Computed values

RePdAgIn (No. 216), at 4 GPa
functional: DFT-PBEsol
volume per atom: 16.2 A^3/atom

Ni₄Al₃Pt (No. 229)
functional: DFT (r2SCAN)
volume per atom: 12.1 A^3/atom

anatase titania (No. 141), (001) biaxial strain, ε = +2%
functional: Buckingham (force field)
volume per atom: 11.6 A^3/atom
measured: unstrained TiO2 (I41/amd): volume = 11.37 Å³/atom (298 K, diffraction)

Ni₂Sb₃O₇ (No. 36)
functional: PBE+U
volume per atom: 13.4 A^3/atom

Sn₂ZrTiO₆ (No. 123), at 4 GPa
functional: DFT-PBEsol
volume per atom: 12.8 A^3/atom

CdSb₂TiS₆ (No. 146)
functional: DFT-PBE
volume per atom: 23.4 A^3/atom

Hf₂TiSnO₈ (No. 71)
functional: SevenNet-l3i5 (machine-learned potential)
volume per atom: 12.2 A^3/atom

InBPAs (No. 160), at 2.5 GPa
functional: PET-OMat-S+D3(BJ) (machine-learned potential)
volume per atom: 17.0 A^3/atom

spinel CdIn2O4 (Fd-3m)
functional: DFT-PBEsol
volume per atom: 13.9 A^3/atom
measured: volume = 13.75 Å³/atom (diffraction)

InGa₂As₃ (No. 119), (001) biaxial strain, ε = -1.6%
functional: CHGNet 0.3.0 (machine-learned potential)
volume per atom: 25.6 A^3/atom

HfSSe (No. 156), (0001) biaxial strain, ε = -1.5%
functional: PBE+D3(BJ)
volume per atom: 22.3 A^3/atom

Mn₇FeNi₈ (No. 69), -1% uniaxial strain parallel to [100]
functional: PET-OMat-S (machine-learned potential)
remark: doubtful: it relaxed to a cell whose proportions differ from the given one's by over 8%
volume per atom: 12.3 A^3/atom